{"formula": "ZrF4", "sg": "P42/m, No. 84", "xc": "r2SCAN meta-GGA", "calculated Eg [eV]": 5.8}
{"formula": "anti-Ruddlesden–Popper Ba4As2O", "sg": "I4/mmm", "xc": "HSE06 hybrid DFT", "calculated Eg [eV]": 1.2}
{"formula": "MgHfOs2", "sg": "Fm-3m, No. 225", "xc": "DFT (PBEsol)", "calculated Eg [eV]": 0.0}
{"formula": "CsAgBr2", "sg": "Cmcm, No. 63", "xc": "HSE06 hybrid DFT", "calculated Eg [eV]": 3.3}
{"formula": "InTeBr", "sg": "P21/c, No. 14", "xc": "optB86b-vdW", "calculated Eg [eV]": 1.5}
{"formula": "hexagonal LaCl3", "sg": "P63/m", "xc": "HSE06 hybrid DFT", "calculated Eg [eV]": 5.8, "lab value": "optical gap = 6.53 eV (10 K, luminescence excitation spectrum)"}
{"formula": "WTe2", "sg": "P-6m2, No. 187", "xc": "HSE06 hybrid DFT", "calculated Eg [eV]": 1.4, "lab value": "WTe2 (1T', 6-layer polytype): band gap = 0.06 eV (quantum spin Hall monolayer on bilayer graphene/6H-SiC, scanning tunneling spectroscopy)"}
{"formula": "Rb3Mg2Cl7", "sg": "I4/mmm", "xc": "r2SCAN+rVV10", "calculated Eg [eV]": 5.5}
{"formula": "Li14P2O3N6", "sg": "P-3, No. 147", "xc": "r2SCAN+rVV10", "calculated Eg [eV]": 4.4}
{"formula": "K2PbO2", "sg": "P-1, No. 2", "xc": "r2SCAN meta-GGA", "calculated Eg [eV]": 2.2}
{"formula": "ThIrSb", "sg": "F-43m, No. 216", "xc": "HSE06 hybrid DFT", "calculated Eg [eV]": 1.1}
{"formula": "Sc2Ta4O2Se11", "sg": "P-1, No. 2", "xc": "HSE06 hybrid DFT", "calculated Eg [eV]": 1.0}
{"formula": "PbGe4SiTe6", "sg": "P3m1, No. 156", "xc": "r2SCAN+rVV10", "calculated Eg [eV]": 0.6}
{"formula": "Na2TiO3", "sg": "C2/c", "xc": "HSE06 hybrid DFT", "calculated Eg [eV]": 5.2}
{"formula": "LaBi2O4I", "sg": "P4/mmm, No. 123", "xc": "HSE06 hybrid DFT", "calculated Eg [eV]": 2.0}
{"formula": "Ba2ThMn2As4", "sg": "R-3m, No. 166", "xc": "r2SCAN meta-GGA", "calculated Eg [eV]": 0.2}